Computed values

[DFT (r2SCAN)] Li2NbO3 (lithium niobium oxide) (No. 12): electron effective mass including polaronic renormalisation = 4.5 m₀
[r2SCAN + SOC] AcAl2CrO6 (C2/c): orbital magnetic moment of chromium with spins along [−0.03 0 1] = -0.027 Bohr magnetons, orbital magnetic moment of chromium with spins along [1 0 0.58] = -0.027 Bohr magnetons
[r2SCAN + SOC] Ba3(BO3)As (No. 194), p-type conduction: maximum power factor per unit relaxation time (PF/τ) at 900 K = 47 ×10¹⁰ W/(m K² s)
[DFT (r2SCAN)] MgV2O4 (magnesium vanadium oxide) (No. 2): slowest magnon speed = 3.0 km s⁻¹
[DFT (r2SCAN)] ThCr2Si2-type SrCo2Si2 (No. 139): mean CLTE (100 K) = 5.9 ×10⁻⁶ K⁻¹, mean CLTE (200 K) = 8.8 ×10⁻⁶ K⁻¹, mean CLTE (300 K) = 9.8 ×10⁻⁶ K⁻¹, mean CLTE (400 K) = 10.2 ×10⁻⁶ K⁻¹, mean CLTE (500 K) = 10.4 ×10⁻⁶ K⁻¹, mean CLTE (700 K) = 10.6 ×10⁻⁶ K⁻¹
[DFT (r2SCAN)] CuAuO2 (P63/mmc), 197Au Mössbauer spectrum: ΔEQ(Au) = -2.51 mm/s, principal EFG component Vzz at the Au site = -23.7 ×10²¹ V/m², Au quadrupolar asymmetry parameter ηQ = 0.00
[DFT (r2SCAN)] KZr2(PO4)3 (R-3c), at 300 K: lattice contribution to the thermal conductivity parallel to a = 1.6 W/(m K), b-axis lattice thermal conductivity = 1.6 W/(m K), c-axis phonon thermal conductivity kph = 1.4 W/(m K)
[r2SCAN+rVV10 with HSE06 band edges] antifluorite sodium selenide, substitutional nitrogen impurity at the selenium site: (3+/2+) level relative to the valence band maximum = 0.12 eV, (3+/2+) level's depth below the conduction band minimum = 2.92 eV
[DFT (r2SCAN)] CuSeF (No. 12): Curie-Weiss temperature θCW = -53 K
[HLE17] lanthanum copper oxysulfide (LaCuOS) (No. 129), at the r2SCAN geometry: calculated E_gap = 1.7 eV; vs experiment: band gap = 3.14 eV (tetragonal layered LaCuOS-type, powder, optical absorption edge)
[DFT (r2SCAN)] CuVTe2 (copper vanadium telluride) (No. 11): spin-wave stiffness = 314 meV Å², exchange stiffness constant = 2.7 pJ/m
[DFT (r2SCAN)] Ca2Cu3AuSn4 intermetallic (No. 115), Mössbauer signal from 197Au nuclei: ΔEQ(Au) = -0.33 mm/s, principal EFG component Vzz at the Au site = -3.13 ×10²¹ V/m², Au quadrupolar asymmetry parameter ηQ = 0.00